wolframite-type nickel tungsten oxide, -1% isotropic strain within the (010) plane
functional: r2SCAN
cell volume per atom: 10.5 Å³ per atom
expt.: unstrained NiWO4 (P2/c): volume = 10.65 Å³/atom (diffraction)

WOs3 [Pmmn]
functional: AM05
electronic DOS in a window of about ±0.2 eV centered on the Fermi energy: 0.788 states/eV per atom

ordered Mg0.25Cd0.5Hg0.25Te [P3m1], P3m1 chemical order, 10% hetero-pairs
functional: HSE06
enthalpy of formation: -0.62 eV per atom

rubidium lead trichloride [R-3], +1.6% isotropic strain within the (11-20) plane
functional: HSE06
cell volume per atom: 37.7 Å³ per atom

Ta5Cr4Ni [P4/mmm]
functional: HSE06
cell volume per atom: 14.5 Å³ per atom

D019 MoIr3, uniaxially strained by +3% along [1-100], zero transverse strain
functional: LDA
electronic DOS in a window of about ±0.2 eV centered on the Fermi energy: 0.643 states/eV per atom

La2CdPtO6 [R-3], +2.4% axial strain in the [1-100] direction
functional: PBEsol
elastic strain energy: 2.551 meV atom⁻¹
longitudinal stress in uniaxial tension (+) or compression (−): 2.627 GPa

Mo3Si5Ge [C2]
functional: HSE12
calculated bandgap energy: 0.67 eV